DFT results

We ran PET-OMat-S (machine-learned potential) on K2AgVSe4 in Fddd and found that its V/N is 30.2 Å3/atom. Measurements on K2AgVSe4 (Fddd) find a volume of 28.67 Å³/atom (diffraction).
We ran PBEsol on Ru3Al2B2 in Cmmm and found that its V/N is 11.0 Å3/atom.
We ran PBEsol on Nb4Pt in Fmmm and found that its V/N is 16.9 Å3/atom.
We ran PBEsol on Co4Ru3Ni in P-4m2 and found that its V/N is 11.4 Å3/atom.
We ran MACE-MPA-0 (machine-learned potential) on SnGeTe3 in Ima2 (remark: doubtful: it relaxed to a cell whose proportions differ from the given one's by over 8%) and found that its V/N is 34.7 Å3/atom.
We ran PET-OMat-S (machine-learned potential) on Co6Al5Ge in Cmmm and found that its V/N is 11.7 Å3/atom.
When In2SeS4 in C2/m is calculated with r²SCAN+D3(BJ), the V/N is 24.5 Å3/atom.
We ran r2SCAN on MgZnGeSiAs4 in I-4 and found that its V/N is 23.0 Å3/atom.
When NaPrS2 in Fddd is calculated with PET-OMat-S (machine-learned potential), the V/N is 25.0 Å3/atom.
When cobalt monoboride (CoB) in Pnma is calculated with PET-OMat-S (machine-learned potential), the V/N is 7.8 Å3/atom. In experiments on it, the volume is 7.86 Å³/atom (diffraction).
We ran r2SCAN on La3Ir3Ga2 in Cmcm and found that its V/N is 22.3 Å3/atom.
When Sc3PdGaSn in I4/mmm is calculated with OFR2, the V/N is 19.5 Å3/atom.
We ran HSE06 on Ga6PSb3As2 in C2 and found that its V/N is 25.4 Å3/atom.
When NbWB in Cmcm is calculated with PBEsol, the V/N is 12.7 Å3/atom.
We ran HSE06 on Ag3SnSe4 in Fmm2 and found that its V/N is 27.4 Å3/atom.
We ran rVV10 on MoBr4 in C2/m and found that its V/N is 27.6 Å3/atom.